{"compound": "A-site-ordered perovskite TbCu3Fe4O12", "method": "HSE", "ε∞": 7.81, "refraction index": 2.79, "birefringence": 0.000, "sub-bandgap reflectance": 0.224, "αe [Å³ per formula unit]": 33.1}
{"compound": "indium aluminum arsenide InAl3As4", "space_group": "P-43m, #215", "method": "r²SCAN", "ε∞": 8.98, "ionic dielectric constant": 2.22, "refraction index": 3.00, "birefringence": 0.000, "sub-bandgap reflectance": 0.250, "αe [Å³ per formula unit]": 33.5}
{"compound": "Ca2VWO6", "space_group": "P21/c", "method": "r2SCAN+U and HSE06", "ε∞": 6.98, "ionic dielectric constant": 13.0, "refraction index": 2.64, "birefringence": 0.078, "sub-bandgap reflectance": 0.203, "αe [Å³ per formula unit]": 18.5}
{"compound": "potassium gold antimonide K2AuSb", "space_group": "Cmcm, #63", "method": "r2SCAN and r2SCAN+rVV10", "ε∞": 6.99, "ionic dielectric constant": 4.74, "refraction index": 2.64, "birefringence": 0.735, "sub-bandgap reflectance": 0.203, "αe [Å³ per formula unit]": 20.9}
{"compound": "yttrium silver tin sulfide YAgSnS4", "space_group": "Imma, #74", "method": "HSE", "ε∞": 6.53, "refraction index": 2.55, "birefringence": 0.030, "sub-bandgap reflectance": 0.191, "αe [Å³ per formula unit]": 25.9}
{"compound": "strontium aluminum oxide Sr3Al2O6", "space_group": "I4/mmm, #139", "method": "r²SCAN", "ε∞": 3.41, "ionic dielectric constant": 8.86, "refraction index": 1.85, "birefringence": 0.014, "sub-bandgap reflectance": 0.088, "αe [Å³ per formula unit]": 15.1, "observed": "Sr3Al2O6 (Pa-3): refractive index 1.728 (powder, at 589 nm, grain immersion)"}
{"compound": "Sr2AlNbO6", "space_group": "Fm-3m", "method": "r²SCAN", "ε∞": 4.24, "ionic dielectric constant": 21.5, "refraction index": 2.06, "birefringence": 0.000, "sub-bandgap reflectance": 0.120, "αe [Å³ per formula unit]": 14.6}
{"compound": "Dy4Te3S4", "space_group": "C2/m", "method": "HSE", "ε∞": 7.32, "refraction index": 2.71, "birefringence": 0.319, "sub-bandgap reflectance": 0.212, "αe [Å³ per formula unit]": 48.5}